DFT results

| formula | space group | system | functional | remark | result | measured |
|---|---|---|---|---|---|---|
| orthorhombic Mg$_{2}$Pb$_{3}$S$_{3}$Se$_{2}$ | No. 44 | under 6 GPa pressure | HSE06 | - | computed band gap 0.78 eV | - |
| tetragonal CTe$_{2}$ | No. 136 | - | HSE06+D3 | - | density 3.614 g/cm³; mean distance to the nearest neighbour 1.893 Å; lattice constant a 6.221 Å; lattice constant c 6.345 Å; mean distance from the Te site to its first shell of neighbours 1.893 Å | - |
| MnCoB2 | Pmc21 | - | PBEsol | - | magnetic moment 0.48 μB/atom | Co0.5Mn0.5B (alloy, Pnma): saturation moment per atom = 0.4245 μB (VSM) |
| monoclinic Ag$_{2}$Sb$_{2}$MnS$_{6}$ | No. 12 | - | PBEsol | - | volume 20.1 Å³/atom | - |
| CuNbS3 | C2/m | - | r²SCAN | doubtful: the gap is so narrow that the bands may be inverted | electron effective mass 0.61 m_e | - |
| orthorhombic hafnium titanium nickel silicide Hf$_{2}$TiNiSi$_{4}$ | No. 25 | - | r²SCAN | - | formation energy -0.43 eV/atom | - |
| Ge3Si3N8 | R3 | +1.5% uniaxial strain along [0001] | LC-ωPBE | - | computed smallest direct gap 10.59 eV | - |
| Cs4IrS4 | C2/m | +3% uniaxial strain along [100], other dimensions held | PBEsol | not the ground state | magnetic moment 0.33 μB/atom | - |
| monoclinic Sb$_{2}$STe$_{2}$ | No. 10 | - | HLE17 | - | median energy of the optical transitions 2.057 eV | - |
| tetragonal strontium oxide SrO$_{2}$ | No. 139 | under 3 GPa pressure | PBEsol | doubtful | hole mass (harmonic mean over directions) 2.301 m_e | - |
| rock-salt SnS | No. 225 | under 3 GPa pressure | LC-ωPBE | - | volume 22.6 Å³/atom | SnS (Fm-3m) at ambient pressure: volume = 24.39 Å³/atom (diffraction) |
| InAl2P2Sb | Imm2 | - | r²SCAN | - | formation energy -0.44 eV/atom | - |
| rhombohedral Y-Pd-Zn compound YPd$_{2}$Zn | No. 166 | - | PET-OMAD-S (machine-learned potential) | - | bulk modulus 95 GPa | - |
| orthorhombic ordered Cd$_{0.5}$Zn$_{0.5}$Te | No. 33 | - | mBJ | - | computed smallest direct gap 2.050 eV | - |
| tetragonal Co-Ga-Sn compound Co$_{4}$Ga$_{3}$Sn | No. 123 | - | LDA | - | computed band gap 0.00 eV | - |
| hexagonal zinc selenide ZnSe | No. 186 | uniaxial strain ∥ [11$\bar{2}$0]: -2.4% | PBEsol | - | energy relative to the unstrained cell 3.321 meV/atom; uniaxial stress, positive in tension -1.980 GPa | - |